DFT results

Crystal & Space group & Case & Theory & Remark & Result & measured \\
\hline
SiGe & Pmm2 & - & DFT-LDA & - & polycrystalline transverse sound velocity 3.899 km/s; Debye temperature from elastic constants 467.9 K & - \\
GaN₄Sc₂Y & Pmmm & - & DFT (PBEsol) & - & polycrystalline transverse sound velocity 4.611 km/s; Debye temperature from elastic constants 673.6 K & - \\
ZrSiN2O & P21 & - & r2SCAN meta-GGA & - & polycrystalline transverse sound velocity 3.432 km/s; Debye temperature from elastic constants 454.3 K & - \\
MgLiP & Pnma & - & DFT (PBE) & - & polycrystalline transverse sound velocity 4.235 km/s; Debye temperature from elastic constants 555.5 K & - \\
HfSi (hafnium monosilicide) & Cmmm & lattice fixed to that of TiSi & DFT (PBEsol) & - & polycrystalline transverse sound velocity 2.927 km/s; Debye temperature from elastic constants 404.3 K & - \\
B₂NP & P-4m2 & - & DFT-LDA & - & polycrystalline transverse sound velocity 8.248 km/s; Debye temperature from elastic constants 1323 K & - \\
rock-salt indium nitride & - & lattice fixed to that of HfN & DFT (PBEsol) & - & polycrystalline transverse sound velocity 3.822 km/s; Debye temperature from elastic constants 562.9 K & unstrained InN (P63mc): Debye temperature 660 K (calorimetric, fit over narrow temperature range, heat capacity Debye fit) \\
C (carbon) & Fd-3m & - & Tersoff (force field) & - & polycrystalline transverse sound velocity 12.75 km/s; Debye temperature from elastic constants 2317 K & transverse speed of sound 12300 m/s (diamond), Debye temperature 1860 K (diamond, approximate value) \\
TaW & Imma & - & DFT (PBE) & - & polycrystalline transverse sound velocity 2.251 km/s; Debye temperature from elastic constants 292.0 K & - \\
Al₃AsPSb & Imm2 & lattice fixed to that of Ga₃PAsSb & DFT (PBE) & - & polycrystalline transverse sound velocity 3.274 km/s; Debye temperature from elastic constants 372.0 K & - \\
WO₃ (tungsten trioxide) & P4/nmm & - & DFT (PBE) & - & polycrystalline transverse sound velocity 3.743 km/s; Debye temperature from elastic constants 510.9 K & WO3 (phase not stated): Debye temperature 380 K (1 to 55 K, calorimetric, heat capacity) \\
Ag₂Se (silver selenide) & Cmce & - & DFT (PBE) & doubtful: it relaxed to a cell whose proportions differ from the given one's by over 8% & polycrystalline transverse sound velocity 1.026 km/s; Debye temperature from elastic constants 125.2 K & Ag2Se (P212121): Debye temperature 141 K (298 K) \\
NbC (niobium carbide) & Fm-3m & lattice fixed to that of HfC & DFT-LDA & - & polycrystalline transverse sound velocity 4.896 km/s; Debye temperature from elastic constants 701.5 K & unstrained NbC (NaCl type, Fm-3m): Debye temperature 740 K (from elastic constants) \\
GeSi₃ & Cmcm & - & DFT-LDA & - & polycrystalline transverse sound velocity 4.446 km/s; Debye temperature from elastic constants 538.6 K & - \\
TaSi & Cmmm & - & DFT-LDA & - & polycrystalline transverse sound velocity 2.848 km/s; Debye temperature from elastic constants 382.3 K & - \\
AlInN₄Sc₂ & Cmmm & - & DFT (PBE) & - & polycrystalline transverse sound velocity 4.995 km/s; Debye temperature from elastic constants 735.7 K & - \\
Hg₂SSe & R-3m & - & DFT (PBEsol) & - & polycrystalline transverse sound velocity 1.657 km/s; Debye temperature from elastic constants 199.6 K & - \\
AlNO₄ & P2₁ & - & DFT (PBEsol) & - & polycrystalline transverse sound velocity 2.970 km/s; Debye temperature from elastic constants 442.6 K; orientationally averaged effective hole mass (harmonic average) 3.423 m_0 & - \\
zinc-blende gallium nitride & - & - & MACE-MPA-0 (machine-learned potential) & - & polycrystalline transverse sound velocity 4.055 km/s; Debye temperature from elastic constants 589.8 K & GaN (P63mc): transverse speed of sound 4.44 km/s (from the single-crystal elastic constants); GaN (wurtzite, P63mc): Debye temperature 600 K \\
rutile NiF2 & P42/mnm & - & DFT (PBEsol) & - & polycrystalline transverse sound velocity 2.929 km/s; Debye temperature from elastic constants 442.4 K & transverse speed of sound 3.088 km/s (rutile, 300 K, isotropic Hill average from single-crystal elastic constants, ultrasonic pulse), Debye temperature 461.9 K (rutile, 300 K, from elastic constants, from Hill average sound velocities at room temperature, ultrasonic pulse) \\
GaAs & R-3m & - & DFT (PBE) & - & polycrystalline transverse sound velocity 2.736 km/s; Debye temperature from elastic constants 311.2 K & GaAs (F-43m): transverse speed of sound 3.35 km/s (300 K), Debye temperature 362 K (273.2 K, calorimetric) \\
CO₆Si₂ & C2 & - & DFT (PBE) & - & polycrystalline transverse sound velocity 4.803 km/s; Debye temperature from elastic constants 715.2 K & - \\
rutile iron(II) fluoride & P4₂/mnm & - & DFT (PBE) & - & polycrystalline transverse sound velocity 2.759 km/s; Debye temperature from elastic constants 398.0 K & Debye temperature 298 K (powder, bulk sample, from Mössbauer data, Mössbauer spectroscopy) \\
AlAs₃Ga₂ & P3m1 & - & DFT (PBE) & - & polycrystalline transverse sound velocity 2.973 km/s; Debye temperature from elastic constants 341.6 K & - \\